DFT results

tetragonal NpCo2Si2 in I4/mmm; r2SCAN meta-GGA; volume: 14.7 Å^3/atom
LiNdO2 in P4/mmm; r2SCAN meta-GGA; volumetric mass density: 6.22 g/cm^3; formation energy ΔE_cp relative to the most competing phases: 155 meV per atom
antifluorite Li2Se; r2SCAN meta-GGA; volume: 17.9 Å^3/atom [lab value: volume 18.05 Å³/atom (diffraction)]
triclinic MnSbF8 in P-1; r2SCAN+U+rVV10; volumetric mass density: 3.90 g/cm^3; formation energy ΔE_cp relative to the most competing phases: -1 meV per atom